compound  functional  result  measured
isoferroplatinum (FePt3)  HSE06  formation enthalpy -0.4 eV atom⁻¹  formation enthalpy = -82.6 kJ/mol, or -0.214 eV per atom (give or take 0.024)
α-Sc  BLYP  elastic modulus C33 96.6 GPa; elastic modulus C44 28.7 GPa; elastic modulus C66 30.3 GPa  C33 = 106.9 GPa (hcp, single crystal, 298 K), C44 = 27.2 GPa (α, close-packed hexagonal, single crystal, 300 K), C66 = 29.8 GPa (hcp, 300 K)